DFT results

With r2SCAN+rVV10, we obtain for Ag2GeTeS2 (Imm2) a theoretical min. direct gap (incl. SOC) of 0.39 eV. Calculations on K<sub>2</sub>ZnSnSe<sub>4</sub> (I-42m, tetragonal) with r2SCAN+rVV10 yield a theoretical min. direct gap (incl. SOC) of 2.22 eV. With r2SCAN+rVV10, we obtain for LiTl<sub>2</sub>AgSe<sub>2</sub> (Ibam, orthorhombic) a theoretical min. direct gap (incl. SOC) of 1.06 eV. With r2SCAN+rVV10, we obtain for Rb<sub>4</sub>HgS<sub>3</sub> (Cc, monoclinic) a theoretical min. direct gap (incl. SOC) of 2.23 eV. Calculations on MgHgI2 (R-3m) with r2SCAN+rVV10 yield a theoretical min. direct gap (incl. SOC) of 3.10 eV. Calculations on SrAuScTe<sub>3</sub> (Pnma, orthorhombic) with r2SCAN+rVV10 yield a theoretical min. direct gap (incl. SOC) of 0.43 eV. Calculations on NaCu<sub>3</sub>ZrTe<sub>4</sub> (P-43m, cubic) with r2SCAN+rVV10 yield a theoretical min. direct gap (incl. SOC) of 2.04 eV. Calculations on BiBr<sub>2</sub>Cl (C2/m, monoclinic) with r2SCAN+rVV10 yield a theoretical min. direct gap (incl. SOC) of 2.35 eV. With r²SCAN, we obtain for Na<sub>2</sub>PbP<sub>2</sub>O<sub>7</sub> (P-1, triclinic) a theoretical min. direct gap (incl. SOC) of 4.49 eV. With r²SCAN, we obtain for W<sub>2</sub>Fe<sub>3</sub>Ga<sub>2</sub> (R3m, rhombohedral) a theoretical min. direct gap (incl. SOC) of 0.54 eV. Calculations on Rb<sub>2</sub>Te<sub>5</sub> (C2/m, monoclinic) with r2SCAN+rVV10 yield a theoretical min. direct gap (incl. SOC) of 0.67 eV. With r²SCAN, we obtain for Ba<sub>3</sub>CaRe<sub>2</sub>N<sub>6</sub> (P-3m1, trigonal) a theoretical min. direct gap (incl. SOC) of 1.75 eV. Calculations on Cs<sub>2</sub>Th(SH)<sub>2</sub>S<sub>2</sub> (P-1, triclinic) with r2SCAN+rVV10 yield a theoretical min. direct gap (incl. SOC) of 3.13 eV. Calculations on BaAcON (Pca2<sub>1</sub>, orthorhombic) with r2SCAN+rVV10 yield a theoretical min. direct gap (incl. SOC) of 0.52 eV. Calculations on Cs2CeUSe6 (Fm-3m) with r2SCAN+rVV10 yield a theoretical min. direct gap (incl. SOC) of 0.11 eV. Calculations on CsRb<sub>3</sub>Ag<sub>2</sub>Bi<sub>2</sub> (Pm, monoclinic) with r2SCAN+rVV10 yield a theoretical min. direct gap (incl. SOC) of 1.06 eV. Calculations on Hg<sub>3</sub>Sb<sub>2</sub>Br<sub>2</sub> (P-1, triclinic) with r2SCAN+rVV10 yield a theoretical min. direct gap (incl. SOC) of 1.00 eV. With r2SCAN+rVV10, we obtain for SnS<sub>2</sub> (I-42d, tetragonal) a theoretical min. direct gap (incl. SOC) of 2.14 eV. Experiment gives SnS2 (CdI2 type (C6), P-3m1) a smallest direct gap of 2.88 eV (direct transition, optical absorption). Calculations on C<sub>15</sub>H<sub>11</sub>IO<sub>4</sub> (P-1, triclinic) with r2SCAN+rVV10 yield a theoretical min. direct gap (incl. SOC) of 2.86 eV. Calculations on Ag<sub>2</sub>MgHgCl<sub>6</sub> (R3, rhombohedral) with r²SCAN yield a theoretical min. direct gap (incl. SOC) of 1.66 eV. Calculations on CsNaPtP<sub>2</sub> (Cmcm, orthorhombic) with r2SCAN+rVV10 yield a theoretical min. direct gap (incl. SOC) of 0.70 eV. With r2SCAN+rVV10, we obtain for Al2Cl6OSn (P21/c) a theoretical min. direct gap (incl. SOC) of 4.28 eV. With r²SCAN, we obtain for Li<sub>3</sub>TaO<sub>4</sub> (Pmn2<sub>1</sub>, orthorhombic) a theoretical min. direct gap (incl. SOC) of 6.25 eV. As measured, Li3TaO4 (alloy, Fm-3m) has a smallest direct gap of 4.95 eV (diffuse reflectance). With r²SCAN, we obtain for Tl<sub>2</sub>Hg<sub>3</sub>F<sub>8</sub> (C2/m, monoclinic) a theoretical min. direct gap (incl. SOC) of 2.19 eV. Calculations on Rb<sub>3</sub>TlS<sub>3</sub> (C2/m, monoclinic) with r2SCAN+rVV10 yield a theoretical min. direct gap (incl. SOC) of 2.21 eV. With r²SCAN, we obtain for Ba<sub>3</sub>TeO<sub>4</sub>Cl<sub>2</sub> (Amm2, orthorhombic) a theoretical min. direct gap (incl. SOC) of 4.00 eV. Calculations on β-Na<sub>2</sub>UO<sub>4</sub> (Pbca, orthorhombic) with r²SCAN yield a theoretical min. direct gap (incl. SOC) of 1.91 eV. Calculations on K4MgW3O12 (P-1) with r²SCAN yield a theoretical min. direct gap (incl. SOC) of 5.39 eV. With r²SCAN, we obtain for BiZnO<sub>3</sub> (P-1, triclinic) a theoretical min. direct gap (incl. SOC) of 1.49 eV. Calculations on Sr<sub>2</sub>YInTe<sub>5</sub> (Cmc2<sub>1</sub>, orthorhombic) with r2SCAN+rVV10 yield a theoretical min. direct gap (incl. SOC) of 1.02 eV. Calculations on TlPb<sub>2</sub>Ta<sub>3</sub>O<sub>10</sub> (P4/mmm, tetragonal) with r²SCAN yield a theoretical min. direct gap (incl. SOC) of 3.16 eV. Calculations on Tl<sub>3</sub>Bi<sub>2</sub>SbSe<sub>6</sub> (C2/m, monoclinic) with r2SCAN+rVV10 yield a theoretical min. direct gap (incl. SOC) of 0.22 eV.